DFT results

At the r2SCAN+rVV10 level, H4HfLu(100) (P4/mmm) shows a surface energy of 1.86 J/m².
At the HSE06 with charge correction, and PBE+U band edges corrected to HSE06 level, Al32In4N36:(Na–S) shows a level above the valence edge of 1.576 eV.
At the DFT-PBE level, CaEu2Pt2 (P-3m1) shows a net moment of 2.83 μB per atom.
At the DFT-HSE06 level, CaIn2O4 (Fd-3m) shows a calculated band gap of 3.56 eV. Experiment gives CaIn2O4 (orthorhombic, Pnma) a band gap of 3.88 eV (powder, diffuse reflectance).